Within PBEsol, a neutral selenium antisite on the molybdenum site in a sheet of MoSe₂ (molybdenum selenide) (36-atom cell) is found to have a conduction band minimum below the vacuum level of 4.7 eV.

an alpha-quartz BeF₂(0001) slab (10.4 Å film) was studied in PET-OMat-S (machine-learned potential), where its E_surf equals 0.8 J/m².

Within PET-OMat-S (machine-learned potential), a neutral Tl interstitial in TlAlPAs [P3m1] (36-atom cell, from the pure elements) is found to have an E_f of 2.1 eV.

Within PBE0@PBE, a (11-20) slab of MgCdZnTe₃ (magnesium cadmium zinc telluride) [P3m1] (6.8 Å film) is found to have a calculated VBM–CBM gap of 3.2 eV.

Within PBE, Al₂BIn₂P₅ [Cm] is found to have an average volume per atom of 21 Å³ per atom.

Within MACE-MPA-0 (machine-learned potential), a monoclinic CoGe(100) slab (5.8 Å film) is found to have an E_surf of 1.7 J/m².

wurtzite ZnS [P63mc] was studied in PBE, where its average volume per atom equals 20 Å³ per atom. Experiment gives it a volume of 19.81 Å³/atom (diffraction).

Within PET-OMat-S+D3(BJ) (machine-learned potential), AgInCl4 [C2/m] is found to have a Voigt–Reuss–Hill shear modulus of 8.38 GPa, a VRH Young's modulus of 21.81 GPa and an isotropic Poisson ratio (VRH) of 0.301.

BiSbTe₃ [R-3m] was studied in r2SCAN+D4, where its average volume per atom equals 34 Å³ per atom.

Within HSE06@PBE, BiS₂Sb₃Te₄ [Cm] (remark: doubtful: the step to a band edge, which was taken from another method's bands, may not hold here) is found to have a calculated VBM–CBM gap of 0.0 eV.

Within PBE0@PBE, a F₆NaP(001) slab [Fm-3m] (3.9 Å film) is found to have a valence band maximum below the vacuum level of 11.4 eV.

BaAg₅ intermetallic [P6/mmm] was studied in PBEsol (remark: doubtful), where its DOS near EF (about ±0.4 eV) equals 0.427 states/eV per atom.